1. K2SnS3 in P-1: Boltzmann equation in r²SCAN relative coherence contribution to the lattice thermal conductivity at 300 K (BTE, r2SCAN) 27.00 %, highest-to-lowest directional ratio of lattice thermal conductivity κ$_l$ at 300 K obtained by solving the BTE with r2SCAN force constants 1.76, 300 K lattice thermal conductivity (LTC) in the lowest-κ direction from r2SCAN Boltzmann transport calculations 0.48 W/m-K, mean phonon Γ/ω at 300 K (r2SCAN BTE) 6.50 %, isotropic average of the lattice thermal conductivity at 300 K at the r2SCAN level 0.60 W/m-K
2. CaDy$_4$Zn$_5$ in P4/mmm: PBEsol with the coupling to phonons electronic specific heat coefficient γ 42.14 mJ/(mol K²)
3. Nd(OH)$_2$F in P2$_1$/m: HSE06 (remark: 4f levels left out) calculated band gap E$_g$ 6.39 eV
4. Ga2TeS2 in I41md: an optimally tuned hybrid (PBE-based) tuned percentage of short-range HF exchange 34.7 %, WF spread Ω for the orbital used to tune the hybrid 3.03 Å²
5. grattarolaite (Fe$_3$O$_3$(PO$_4$)): r²SCAN+U bulk modulus 155 GPa
6. Ta5Sb4 in I4/m: r²SCAN+rVV10 hyperbolic bandwidth 0.00 eV, CIELAB chroma 4, lightness in CIE L*a*b* colour space 75, a* (redness/greenness) 1, CIELAB b* 4, lowest principal plasma energy 2.77 eV
7. CuCo2(PO4)2 in P-1: Boltzmann equation in the hybrid HSE06 (remark: without scattering by spins) max/min LTC anisotropy at 300 K (DFT-HSE06 + BTE) 1.62, lattice thermal conductivity along the least conductive direction at 300 K (BTE, HSE06) 6.61 W/m-K, average lattice thermal conductivity at 300 K (HSE06) 8.92 W/m-K
8. ScZnIn in P-62m, spin-orbit: if heavy: r2SCAN electrical resistivity due to phonon scattering at 300 K in the direction of highest conductivity (r²SCAN plus any spin-orbit coupling correction) 13.40 μΩ-cm, r2SCAN electrical resistivity anisotropy ratio (max/min, including any SOC correction) 4.06, Ziman resistivity ρ$_e$-ph at T = 77 K (r²SCAN plus SOC correction, if any) 4.10 μΩ-cm, d ln ρ$_e$-ph/dT at T = 300 K (r2SCAN, SOC-corrected where applicable) 0.364 % per K, r2SCAN Drude scattering time τ of electrons at 300 K, including any SOC correction 45.0 fs, r²SCAN intraband plasma frequency with spin-orbit coupling correction, if any 2.01 eV
9. K$_3$MnO$_3$ in P2$_1$/c: r2SCAN net magnetization 0.00 μB per atom
10. CuMg$_2$V$_2$O$_8$ in P2$_1$/c: HSE06 integrated molar absorption coefficient of the strongest IR line at the HSE06 level 2165 km/mol per formula unit, ΣI_IR/V (all modes, HSE06) 75.16 km/mol per Å³, relative contribution of the most intense peak to the total infrared intensity at the HSE06 level 20 %, frequency of the highest optical mode at Γ calculated with the HSE06 hybrid functional, neglecting LO–TO splitting 970 cm^-1
11. grossite (CA2): HSE06, without spin-orbit coupling calculated photodiode band gap 5.83 eV
12. Pb2MoO5 in C2/m: r2SCAN enthalpy of formation -1.80 eV/atom; vs measured: formation enthalpy = -1274 kJ/mol (298.15 K, solution calorimetry)
13. Ba2Cu2ThS5 in C2/m: r2SCAN net magnetization 0.00 μB per atom
14. LiNbO3-type zinc tin trioxide in R3c: r2SCAN V/N 11.2 Å³ per atom
15. Ag$_2$AsSe$_3$ in P2$_1$/c: r²SCAN+rVV10 bulk modulus 8 GPa
16. Sc$_4$ZrN$_5$(105) in Immm: r2SCAN surface formation energy 1.43 J m⁻²